Y2Ru2O7 (Fd-3m) by revPBE → DOS within ~0.4 eV of E_F 0.647 states/eV per atom, spin polarization near E_F -17.38 %, maximum atom-resolved spin moment 0.308 μB [experimental value: ordered moment 1.36 μB (cubic pyrochlore, for Ru, neutron powder diffraction)]
ordered Mg0.25Cd0.5Zn0.25O (P3m1, trigonal), -1.5% (11-20) biaxial strain by DFT (PBE) → m_h* (harmonic average over directions) 0.333 m₀, strain energy 2.957 meV atom⁻¹, average in-plane stress (tensile positive) -2.013 GPa
simple cubic germanium by DFT (PBEsol) → N(E_F) 0.474 states/eV per atom, arithmetic mean of the Voigt and Reuss shear moduli 24.02 GPa, VRH-averaged elastic modulus E 65.39 GPa, stiffness matrix element C11 176.4 GPa, stiffness matrix element C12 29.60 GPa, stiffness matrix element C44 8.71 GPa [experimental value: Ge (Fd-3m): shear modulus 54.8 GPa, Young's modulus 130 GPa]
In2CuAg (Pmm2, orthorhombic) by LAK → DOS within ~0.2 eV of E_F 0.271 states/eV per atom, avg. Fermi velocity v_F 9.566 10⁵ m/s
Nb4C2PS (P-6m2, hexagonal), -2.4% (0001) biaxial strain by SevenNet-l3i5 (machine-learned potential) → strain energy 10.70 meV atom⁻¹, average in-plane stress (tensile positive) -5.269 GPa
PbTiBa2O6 (Amm2, orthorhombic) by r2SCAN+rVV10 → enthalpy of formation -2.72 eV/atom
ordered W0.25Mo0.75S1.5Se0.5 (P3m1, trigonal), +1.5% (0001) biaxial strain by PBE+D3(BJ) (remark: doubtful: the gap is so narrow that the bands may be crossed or inverted) → computed band gap 0.09 eV
orthorhombic SiS2 (Ibam), +1.6% biaxial strain in the (001) plane by SevenNet-0+D3(BJ) (machine-learned potential) → cell volume per atom 24.4 Å³/atom [experimental value: unstrained SiS2 (Ibam): volume 24.96 Å³/atom (diffraction)]